double perovskite Ba₂CaIrO₆; r²SCAN; formation enthalpy: -2.39 eV per atom
WIr₃Si₄ (tungsten iridium silicide) in Pmc2₁, no. 26; r²SCAN; formation enthalpy: -0.51 eV per atom
ordered In₂.₅Al₀.₅O₂ in P3̄m1, no. 164; r²SCAN; crystal density: 6.72 g/cm³; decomposition energy ΔE_d (compound minus competing phases): 30 meV/atom; atomisation energy per atom: 4.27 eV per atom; DOS at the Fermi level: 0.16 per eV per atom
Mg₃VCoNi intermetallic in F4̄3m, no. 216; r²SCAN; formation enthalpy: -0.08 eV per atom
BaVSe₄ (barium vanadium selenide) in P1, no. 1; r²SCAN; crystal density: 5.33 g/cm³; decomposition energy ΔE_d (compound minus competing phases): 8 meV/atom; atomisation energy per atom: 4.04 eV per atom
Ti₃Cr₃SnGeSi in P6̄, no. 174; r²SCAN; crystal density: 6.12 g/cm³; decomposition energy ΔE_d (compound minus competing phases): 64 meV/atom; atomisation energy per atom: 4.41 eV per atom; DOS at the Fermi level: 0.43 per eV per atom
TaIr₁₂In₃B₂ (tantalum iridium indium boride) in P4̄m2, no. 115; r²SCAN; crystal density: 18.20 g/cm³; decomposition energy ΔE_d (compound minus competing phases): 6 meV/atom; atomisation energy per atom: 6.60 eV per atom; DOS at the Fermi level: 0.39 per eV per atom
Ta₅C₃ (tantalum carbide) in Cm, no. 8, compare: mixture; BEEF-vdW; E_f (BEEF-vdW): -0.605 eV per atom; formation energy uncertainty from the BEEF-vdW ensemble: 0.154 eV per atom; ensemble error estimate for the energy with respect to the mixture of competing phases: 4 meV/atom; fraction of ensemble samples in which its formation from the competing phases is energetically favourable: 85 %
CsFeSe₂ (cesium iron selenide) in C2/c, no. 15, (110) surface; r2SCAN+rVV10; surface formation energy: 0.43 J m-2
Mg₄HfPd₁₅ intermetallic in P4/mmm, no. 123; r²SCAN; crystal density: 10.13 g/cm³; decomposition energy ΔE_d (compound minus competing phases): 9 meV/atom; atomisation energy per atom: 4.29 eV per atom; DOS at the Fermi level: 0.79 per eV per atom
ordered Sr₂Hf₀.₅Ti₀.₅O₄ in Pbam, no. 55; r²SCAN; atomic volume: 14.3 Å³ per atom
Mg₅VO₆ (magnesium vanadium oxide) in P4/mmm, no. 123; r²SCAN; maximum on-site magnetic moment: 2.11 μ_B; μ_0M: 0.00 T; magnetic energy difference ΔE = E_other − E_FM (lowest-energy other order): -265 meV per magnetic atom
CsNiO₂ (cesium nickel oxide) in I4̄2d, no. 122; r²SCAN; atomic volume: 17.5 Å³ per atom
BaZn5O in Cmcm, no spin; r²SCAN; crystal density: 6.76 g/cm³; atomisation energy per atom: 2.51 eV per atom; DOS at the Fermi level: 0.222 per eV per atom
ordered K₁.₅Na₀.₅NpO₃ in C2/m, no. 12; r²SCAN; atomic volume: 16.6 Å³ per atom
Sc₂Fe₃Si (scandium iron silicide) in P6₃/mmc, no. 194; GGA-PBEsol; K_0: 156 GPa
antiperovskite Ca₃BiN; r²SCAN; atomic volume: 23.4 Å³ per atom [experiment: volume 23.36 Å³/atom (diffraction)]
LiCr₃N₄ (lithium chromium nitride) in P6₃/mmc, no. 194; r²SCAN; crystal density: 5.70 g/cm³; decomposition energy ΔE_d (compound minus competing phases): 221 meV/atom; atomisation energy per atom: 4.47 eV per atom; DOS at the Fermi level: 0.28 per eV per atom
YInTiO5 in C2/c; r²SCAN; crystal density: 5.57 g/cm³; decomposition energy ΔE_d (compound minus competing phases): 66 meV/atom; atomisation energy per atom: 6.20 eV per atom
BaCuGaP2 in Pnma; r²SCAN; crystal density: 5.41 g/cm³; decomposition energy ΔE_d (compound minus competing phases): 11 meV/atom; atomisation energy per atom: 3.85 eV per atom; DOS at the Fermi level: 0.11 per eV per atom
Nb₃MoN₄ (niobium molybdenum nitride) in P6̄m2, no. 187; r²SCAN; G: 220 GPa; elastic modulus: 543 GPa
Li₄Fe₄CoAs₅ (lithium iron cobalt arsenide) in P4/n, no. 85; r²SCAN; atomic volume: 16.4 Å³ per atom
Be₃WN₄ (beryllium tungsten nitride) in P6₃mc, no. 186; r²SCAN; formation enthalpy: -0.98 eV per atom
Zn₃O₂Te in P1, no. 1; r2SCAN+rVV10; net magnetic moment μ: 0.01 μB/atom